First-principles data

A Cd_Ga center in In2GaAlO6 (space group #187) (substituted fraction x = 1/4) was studied in PBEsol, where its net magnetic moment of the simulation cell (spin only) equals 1.001 Bohr magnetons and its maximum atom-resolved spin moment equals 0.165 Bohr magnetons.
Within r2SCAN, ScInN2 (space group #166) is found to have a volume per atom of 12 A^3/atom.
Within PBEsol, a V_B^0 center (site 3 of 3) in MoB2 (molybdenum diboride) (space group #194) (48-atom simulation cell) is found to have a near-Fermi-level density of states (DOS, window half-width ≈ 0.4 eV) of 0.293 states/eV per atom.
Si3As3N(0001) (space group #176) (9.6 Å thick film) was studied in PBEsol, where its surface energy γ equals 0.1 J m⁻².
Within r2SCAN, Sr4Al3GaGe4 (space group #187) (remark: doubtful: the k-mesh, or the interpolation on it, may be too coarse) is found to have a cell length a of 8.584 Å, a unit-cell parameter c of 4.762 Å, an average distance d_avg from Al to the 3 nearest atoms of 2.477 Å and an average distance d_avg from Ga to the 3 nearest atoms of 2.480 Å.
FeNiB(010) (space group #46) (5.0 Å thick film) was studied in PBEsol, where its work function Φ equals 4.1 eV.
A V_Ga^0 center (site 2 of 3) in ScGa3O6 (space group #8) (30-atom simulation cell) was studied in PBEsol, where its net magnetic moment of the simulation cell (spin only) equals 2.999 Bohr magnetons and its maximum atom-resolved spin moment equals 0.528 Bohr magnetons.
Within r2SCAN, La2Zn6Sn3 (space group #189) is found to have a density ρ of 7.056 g/cc, a mean distance to the closest neighbouring atom of 2.756 Å, a cell length a of 8.014 Å, a unit-cell parameter c of 4.342 Å and an average distance d_avg from Sn to the 5 nearest atoms of 2.713 Å.
Within PBEsol, an As_Re^0 center in Re3As2S3 (space group #189) (24-atom cell, μi = μi(pure element)) is found to have a defect formation energy of 0.1 eV.
YInGa2Al2N6 (space group Cm) was studied in SevenNet-0 (machine-learned potential), where its volume per atom equals 13 A^3/atom.
Within PBEsol, a Si_P center in Na4HgP2 (space group #166) (substituted fraction x = 1/8) is found to have a substitution energy E_sub of 1.9 eV.
Within LDA, the (100) surface of Ge4Si (space group C2/m) (5.7 Å film, hydrogen-capped) is found to have an EA of 3.2 eV.
BiSb3SeTe5 (space group #8) was studied in PBE+D3(BJ), where its formation energy per atom equals -0.2 eV/atom.
Within HSEsol, a two-dimensional (2D) nanosheet of Sc3SbTe6 is found to have an ionisation energy of 6.0 eV.
Within PBEsol, the (110) surface of MnNi2Al (space group Fm-3m) (6.1 Å film) is found to have a surface energy γ of 2.0 J m⁻².
Within PBE, SnSi4Ge5 (space group Imm2) is found to have a volume per atom of 23 A^3/atom.
A two-dimensional (2D) nanosheet of GeBiSbSe4 (space group #160) (1 layer thick) was studied in rev-vdW-DF2 (remark: doubtful: the gap is so narrow that the bands may be crossed or inverted), where its calculated min. direct gap equals 0.404 eV.
A Li_i^0 center in NbS2Cl2 (space group #12) (30-atom cell, μi = μi(pure element)) was studied in LDA (remark: doubtful: it includes the strain energy of another functional's geometry), where its defect formation energy equals -1.1 eV.
Within PBEsol, BCT-zinc monoxide(100) (5.5 Å thick film) is found to have a mean distance to the closest neighbouring atom of 1.866 Å, a slab thickness d between the centres of the outermost atoms of 3.111 Å and a closest atom–atom distance of 1.851 Å.
Ga3Ge2 (space group R-3m) was studied in rev-vdW-DF2, where its near-Fermi-level density of states (DOS, window half-width ≈ 0.2 eV) equals 0.426 states/eV per atom.
Within HSE06@PBE, an Al_Ga^0 center in CuAu-I GaAlAs2 (32-atom simulation cell) is found to have a calculated width of the largest electronic gap close to EF of 1.611 eV and a calculated electronic gap between occupied and empty levels of 1.611 eV.
When LaMn2Si2 (I4/mmm) is measured, the ordered moment is 2.4 μB (for Mn, roughly, the total moment in a canted structure, at 2 K, by neutron diffraction). Within revPBE, LaMn2Si2 (space group #139) is found to have a near-Fermi-level density of states (DOS, window half-width ≈ 0.2 eV) of 0.622 states/eV per atom, a spin polarization near the Fermi level of -22.87 % and a maximum atom-resolved spin moment of 1.982 Bohr magnetons.
Within PBEsol, Mg2Zn(001) (space group #12) (7.1 Å thick film) is found to have a surface energy γ of 0.8 J m⁻².
A N_O center in argutite (germanium(IV) oxide) (substituted fraction x = 1/16) was studied in PBE, where its net magnetic moment of the simulation cell (spin only) equals 1 Bohr magnetons and its maximum atom-resolved spin moment equals 0.304 Bohr magnetons.